Simulation summary

DFT (PBEsol) run on tetragonal RuRh in P4/nmm, No. 129 finished: theoretical energy gap = 0.0 eV
hybrid DFT (HSE06) run on rhombohedral Hf2Nb3Pt in R-3m, No. 166 finished: near-Fermi-level density of states (DOS, window half-width ≈ 0.2 eV) = 0.543 states/eV per atom, Voigt–Reuss–Hill shear modulus = 72.33 GPa, Young's modulus (Voigt–Reuss–Hill average) = 190.8 GPa, elastic tensor component C11 = 258.8 GPa, elastic tensor component C12 = 115.1 GPa, elastic tensor component C13 = 134.6 GPa
optB88-vdW run on Ti3Ag2Ga in P4/mmm finished: formation energy = -0.1 eV per atom
DFT (PBEsol) run on MoSi2-type Au2Al finished: volume = 16 Å³ per atom
hybrid DFT (HSE06) run on tetragonal In2CO in P-4m2, No. 115 (remark: doubtful) finished: theoretical energy gap = 0.4 eV
r²SCAN+SOC run on tetragonal Mg2Sc2Au4B in I4/mmm, No. 139 finished: near-Fermi-level density of states (DOS, window half-width ≈ 0.2 eV) = 0.507 states/eV per atom
GW (G₀W₀@HSE06) run on hexagonal NaGeSb in P6_3mc, No. 186 finished: theoretical minimum direct band gap = 1.171 eV
DFT (PBEsol) run on orthorhombic InAs in Cmc2_1, No. 36 finished: volume = 28 Å³ per atom [observed: InAs (F-43m): volume 27.79 Å³/atom (diffraction)]
DFT (PBEsol) run on tetragonal Rb2VF4 in I4/mmm, No. 139, +0.5% isotropic strain within the (001) plane finished: theoretical energy gap = 0.9 eV
hybrid DFT (HSE06) run on monoclinic Rb4AuI2Cl in P2/m, No. 10, in the Cs4AuI2Cl lattice finished: theoretical energy gap = 3.9 eV
PET-OMat-S (machine-learned potential) run on tetragonal KBaAgVSe4 in I-4, No. 82 finished: formation energy = -1.0 eV per atom
hybrid DFT (HSE06) run on monoclinic Al4SbN3 in P2_1, No. 4 finished: formation energy = -0.8 eV per atom
DFT (r2SCAN) run on tetragonal Ti6Al2C in P4/mmm, No. 123, in the Ti6Ga2C lattice finished: near-Fermi-level density of states (DOS, window half-width ≈ 0.2 eV) = 0.881 states/eV per atom
DFT (PBEsol) run on orthorhombic CsLiI2 in Immm, No. 71 finished: Voigt–Reuss–Hill shear modulus = 5.11 GPa, Young's modulus (Voigt–Reuss–Hill average) = 13.50 GPa, ν (Hill average) = 0.321, longitudinal acoustic velocity (polycrystalline average) = 2.202 km s⁻¹, transverse wave speed cT in a polycrystalline solid = 1.130 km s⁻¹, elastic Debye temperature θD = 109.4 K
DFT (r2SCAN) run on wurtzite SiC, shear strain of +4.5% between the [11-20] and [1-100] directions (remark: without LO-TO splitting) finished: highest Γ-point phonon frequency = 848 cm-1 [observed: unstrained SiC (3-layer polytype, F-43m): highest zone-centre phonon 795 cm⁻¹ (Raman)]
rMS-RPBEl run on rhombohedral TlMnF6 in R-3, No. 148, in the TlCoF6 lattice (remark: doubtful: the result may owe much to the strain of another method's geometry) finished: near-Fermi-level density of states (DOS, window half-width ≈ 0.2 eV) = 0.132 states/eV per atom, near-EF spin polarization = 0.86 %, maximum local spin moment = 2.610 μB
MACE-MPA-0 (machine-learned potential) run on monoclinic Ge5Si3 in Pm, No. 6, +3.6% equibiaxial strain in (001), other strain components zero finished: strain energy = 30.86 meV per atom, mean biaxial stress (tension positive) = 5.590 GPa
DFT (PBEsol) run on tetragonal LuSc2InN in P4/mmm, No. 123 finished: minimum optical phonon frequency ω_min at the Γ point (imaginary modes negative) = 116.2 cm-1, phonon resistivity ρph perpendicular to c at T = 300 K = 20.79 micro-ohm cm, c-axis ρe-ph at 300 K = 20.33 micro-ohm cm, total EPC strength λ = 0.172, conduction-electron mean free path at 300 K = 10.45 nm
hybrid DFT (HSE06) run on hexagonal Al5Si in P-62m, No. 189 finished: theoretical energy gap = 0.0 eV
WC run on orthorhombic Ga2Al2As3Bi in Fmm2, No. 42 finished: volume = 25 Å³ per atom
LAK run on GaAl2P2Sb in Imm2 finished: theoretical minimum direct band gap = 1.289 eV
rev-vdW-DF2 run on Ca3Ga2As4 in C2/c finished: formation energy = -0.9 eV per atom
LDA (VWN) run on tetragonal ZnGa2Te4 in P-42m, No. 111 finished: theoretical energy gap = 0.6 eV [observed: ZnGa2Te4 (phase not stated): band gap 1.35 eV (298 K, structure uncertain)]
DFT (r2SCAN) run on MnP-type PdSi, -3.6% [001] uniaxial strain finished: largest Pd–ligand distance in the first coordination shell = 2.874 Å, strain averaged over the two transverse directions = 1.535 %
DFT (PBEsol) run on tetragonal Al2SnTe in I-42d, No. 122 finished: theoretical minimum direct band gap = 1.108 eV
hybrid DFT (HSE06) run on monoclinic CdHgZn2Te4 in Cm, No. 8, +2% [100] uniaxial strain finished: volume = 32 Å³ per atom
DFT (r2SCAN) run on monoclinic HfPtS3Se in Cm, No. 8 finished: CBM effective mass = 0.46 mₑ
DFT (r2SCAN) run on Sn2PbO6 in Cm finished: calculated density = 7.453 g cm⁻³, average nearest-neighbor distance ⟨dNN⟩ = 2.074 Å, a-axis length = 15.21 Å, unit-cell edge length b = 3.252 Å, unit-cell edge length c = 4.880 Å, cell angle beta (conventional cell) = 93.29 °
DFT (PBEsol) run on trigonal Co3PtNi2 in P3m1, No. 156 finished: formation energy = 0.1 eV per atom
BEEF-vdW run on cubic YLaInSn in F-43m, No. 216, in the CaLaInSn lattice (remark: without LO-TO splitting) finished: highest Γ-point phonon frequency = 106 cm-1
hybrid DFT (HSE06) run on Lu2Ti2O7 in C2/m (remark: without LO-TO splitting) finished: highest Γ-point phonon frequency = 870 cm-1
DFT (PBEsol) run on Rh3CuNi4 in P4/mmm (remark: without LO-TO splitting) finished: highest Γ-point phonon frequency = 279 cm-1